Computed values

rhombohedral cesium iron fluoride (CsFeF6) (space group R-3m, No. 166); r2SCAN meta-GGA; mean atomic volume 17.2 Å3/atom
PdCu5 (space group Cmmm); HISS; mean atomic volume 12.5 Å3/atom
rhombohedral ordered CaS0.5Se0.5 (space group R-3m, No. 166), +1.5% uniaxial strain along [0001]; DFT-LDA; mean atomic volume 23.0 Å3/atom
rhombohedral manganese calcium selenide (MnCaSe2) (space group R-3m, No. 166); DFT (PBEsol) (remark: not the ground state); mean atomic volume 22.1 Å3/atom
trigonal HfMo3C2N2 (space group P3m1, No. 156); r2SCAN meta-GGA; mean atomic volume 10.7 Å3/atom
orthorhombic Ag3PSe4 (space group Pmn2_1, No. 31); HSE06 hybrid DFT; mean atomic volume 25.3 Å3/atom
rhombohedral vanadium iridium carbide (V2IrC) (space group R3m, No. 160), +1% uniaxial strain along [11-20]; SOGGA; mean atomic volume 11.2 Å3/atom
orthorhombic ordered Cd0.25Hg0.25Zn0.5Se (space group Amm2, No. 38); Stillinger-Weber (force field); mean atomic volume 25.2 Å3/atom
SrMgPtSi2 (space group F222); DFT (PBEsol); mean atomic volume 18.9 Å3/atom
gamma-indium(II) selenide, +2.4% biaxial strain in the (0001) plane; rev-vdW-DF2; mean atomic volume 30.7 Å3/atom
orthorhombic Hf2N2Se (space group Immm, No. 71); PET-MAD-S 1.6 (machine-learned potential); mean atomic volume 17.5 Å3/atom
tetragonal Ta5Mo2 intermetallic (space group I4/mmm, No. 139); r2SCAN meta-GGA; mean atomic volume 17.2 Å3/atom
rhombohedral ordered AlP0.8Sb0.2 (space group R3m, No. 160); GFN1-xTB (tight binding); mean atomic volume 22.0 Å3/atom
tetragonal LaIrSiP (space group P4/nmm, No. 129); LAK; mean atomic volume 20.6 Å3/atom
orthorhombic Sc4Se3O4 (space group Amm2, No. 38); HSE06 hybrid DFT; mean atomic volume 15.3 Å3/atom
hexagonal BiSeBr (bismuth selenide bromide) (space group P6_3mc, No. 186); optB86b-vdW; mean atomic volume 31.6 Å3/atom
orthorhombic Sr2AgZn intermetallic (space group Amm2, No. 38); HSE06 hybrid DFT; mean atomic volume 32.8 Å3/atom
wurtzite ZnSe (space group P63mc), +1% uniaxial strain along [11-20]; PET-OMat-S (machine-learned potential); mean atomic volume 23.8 Å3/atom [measured: unstrained ZnSe (P63mc): volume 22.39 Å³/atom (diffraction)]
trigonal lithium iridium telluride (LiIrTe2) (space group P-3m1, No. 164); r2SCAN+D3(BJ)-ATM; mean atomic volume 21.4 Å3/atom
ZrTiAs (space group I4/mmm), at 10 GPa; DFT (PBEsol); mean atomic volume 16.2 Å3/atom
orthorhombic tantalum molybdenum nitride (TaMoN2) (space group Pmm2, No. 25); r2SCAN meta-GGA; mean atomic volume 10.4 Å3/atom
tetragonal magnesium platinum silicide (Mg2PtSi2) (space group P4/mbm, No. 127); DFT (PBEsol); mean atomic volume 16.7 Å3/atom
In2Al3N5 (space group I-4m2); HSE06 hybrid DFT; mean atomic volume 12.2 Å3/atom
monoclinic InAl2NAs2 (space group Cm, No. 8), at 12 GPa; r2SCAN meta-GGA; mean atomic volume 17.4 Å3/atom